Simulation summary

Task: estimate the LDA result for monoclinic WTiNb₂O₈ (Pm).
Answer: DOS within ~0.4 eV of E_F 0.472 states/eV per atom

Task: estimate the LDA result for the Sb_V defect in a sheet of VSe₂ (in-plane biaxial strain ε = +1.6%, substitution fraction 1/12) (remark: not the ground state).
Answer: DOS within ~0.4 eV of E_F 0.636 states/eV per atom, spin polarization near E_F -1.19 %, net spin magnetisation per cell 5.634 μB and largest local magnetic moment (spin contribution) 0.569 μB

Task: estimate the optB88-vdW result for Cl substituting for Se (next to 3 Hf) in HfTiSe4 (P-3m1) (25% Cl).
Answer: DOS within ~0.4 eV of E_F 0.483 states/eV per atom

Q: What does PBEsol give for the Sb_Nb defect in tetragonal NbSi₂C₃ (I4̄m2) (1/5 substitution)?
A: The DOS within ~0.4 eV of E_F is 0.276 states/eV per atom.

Task: estimate the GFN1-xTB (tight binding) result for Nb2WMoS8 (Pmm2) (remark: doubtful: it relaxed to a cell whose proportions differ from the given one's by over 8%).
Answer: DOS within ~0.4 eV of E_F 0.510 states/eV per atom

Task: estimate the PW91 result for tetragonal Ti₂Fe₄SnC (P4/mmm).
Answer: DOS within ~0.4 eV of E_F 0.519 states/eV per atom

Q: What does LAK give for the O_N defect in trigonal CrMo₃C₂N₂ (P3̄m1) (1/8 substitution) (remark: doubtful)?
A: The DOS within ~0.4 eV of E_F is 0.325 states/eV per atom.

Task: estimate the PBEsol result for trigonal GaAl₃As₄ (P3̄m1).
Answer: DOS within ~0.4 eV of E_F 0.304 states/eV per atom

Task: estimate the PBEsol result for Co2NiSi6 (P-3m1).
Answer: DOS within ~0.4 eV of E_F 0.240 states/eV per atom

Q: What does r2SCAN give for the neutral Ni_Si defect in tetragonal NiSi₂ (I4/mcm) (24-atom supercell at +0.8% (001) epitaxial strain)?
A: The DOS within ~0.4 eV of E_F is 0.301 states/eV per atom.

Task: estimate the PBE result for the Cd_Al defect (site 1 of 2) in monoclinic In₂AlN₂As (Pm) (1/4 substitution).
Answer: DOS within ~0.4 eV of E_F 0.083 states/eV per atom

Task: estimate the rev-vdW-DF2 result for the Nb_Sn defect in trigonal Sn₂GeSe₆ (P3̄m1) (1/8 substitution) (remark: doubtful: the average over energy may be far from the value at the Fermi level itself, and can even change the other way).
Answer: DOS within ~0.4 eV of E_F 0.299 states/eV per atom

Task: estimate the PBE result for the Pd_Co defect (next to 4 Si and 4 V) in trigonal Co₃V₂Si₄ (P3̄m1) (8.33% Pd doping).
Answer: DOS within ~0.4 eV of E_F 0.511 states/eV per atom

Task: estimate the PBEsol result for the neutral V_C defect (site 1 of 3) in trigonal GeSi₈C₃ (P3m1) (cell size N_atoms = 36).
Answer: DOS within ~0.4 eV of E_F 0.219 states/eV per atom

Task: estimate the PBE+D3(BJ) result for the Cl_Se defect (site 4 of 5) in trigonal Pt₃SSe₅ (P3m1) (20% Cl doping).
Answer: DOS within ~0.4 eV of E_F 0.440 states/eV per atom

Task: estimate the PBEsol result for MgLa2Ni2 (P4/mbm).
Answer: DOS within ~0.4 eV of E_F 0.729 states/eV per atom

Q: What does PBE give for the Ge_P defect in orthorhombic TiPO₄ (Cmcm) (25% Ge doping)?
A: The DOS within ~0.4 eV of E_F is 0.200 states/eV per atom.

Task: estimate the r2SCAN result for rock-salt HfC (Fm-3m).
Answer: DOS within ~0.4 eV of E_F 0.121 states/eV per atom

Task: estimate the r2SCAN result for a neutral Au vacancy in PtAu (R-3m) (32-atom cell).
Answer: DOS within ~0.4 eV of E_F 0.678 states/eV per atom

Q: What does LDA give for the neutral Vac_V defect in hexagonal MoVS₄ (P6̄m2) (cell size N_atoms = 24)?
A: The DOS within ~0.4 eV of E_F is 0.305 states/eV per atom.

Task: estimate the rev-vdW-DF2 result for the neutral Ptᵢ defect in trigonal WPtS₃Te (P3m1) (cell size N_atoms = 24).
Answer: DOS within ~0.4 eV of E_F 0.416 states/eV per atom

Q: What does PBEsol give for tetragonal MgGePb₂N₄ (I4̄)?
A: The DOS within ~0.4 eV of E_F is 0.218 states/eV per atom.

Q: What does MS2 give for the (101̄1) face of hcp Zn (P6₃/mmc) (slab thickness = 8.3 Å)?
A: The DOS within ~0.4 eV of E_F is 0.274 states/eV per atom.

Q: What does PBE give for tetragonal MnFe₂Co (P4mm)?
A: The DOS within ~0.4 eV of E_F is 0.915 states/eV per atom, the spin polarization near E_F is 35.44 % and the largest local magnetic moment (spin contribution) is 2.564 μB.

Task: estimate the PBEsol result for cubic LuFe₂ (Fd3̄m).
Answer: DOS within ~0.4 eV of E_F 0.911 states/eV per atom, spin polarization near E_F -2.14 % and largest local magnetic moment (spin contribution) 1.621 μB
When it is measured, the ordered moment is 1.69 μB (polycrystal, for Fe, 4.2 K, 57Fe spin-echo NMR).

Task: estimate the PBE result for the C_B defect in tetragonal W₂B (I4/mcm) (25% C doping).
Answer: DOS within ~0.4 eV of E_F 0.555 states/eV per atom

Task: estimate the LDA result for the neutral S_Mo defect in hexagonal MoVS₂Se₂ (P6̄m2) (cell size N_atoms = 24).
Answer: DOS within ~0.4 eV of E_F 0.534 states/eV per atom, spin polarization near E_F -2.66 %, net spin magnetisation per cell 2.027 μB and largest local magnetic moment (spin contribution) 0.433 μB

Task: estimate the optB86b-vdW result for substitutional vanadium on the tungsten site in tetragonal WMoGe₂Si₂ (P4mm) (1/4 substitution).
Answer: DOS within ~0.4 eV of E_F 0.232 states/eV per atom

Q: What does RPBE give for a neutral Ti-on-Nb antisite in TiNbO4 (P-421m) (24-atom cell) (remark: doubtful)?
A: The DOS within ~0.4 eV of E_F is 0.426 states/eV per atom and the spin polarization near E_F is 46.79 %.

Q: What does PBE give for cubic Mn₆AlGaC₂ (Fm3̄m) (remark: doubtful: the k-mesh, or the interpolation on it, may be too coarse)?
A: The DOS within ~0.4 eV of E_F is 0.849 states/eV per atom and the spin polarization near E_F is -30.42 %.

Task: estimate the optB88-vdW result for Cl substituting for S (site 7 of 7) in Mo2Ta2S7Se (P3m1) (1 in 21) (remark: doubtful).
Answer: DOS within ~0.4 eV of E_F 0.305 states/eV per atom

Q: What does PBEsol give for the N_O defect (next to 3 Rh) in orthorhombic RhIrO₄ (Pmn2₁) (12.5% N doping)?
A: The DOS within ~0.4 eV of E_F is 0.436 states/eV per atom.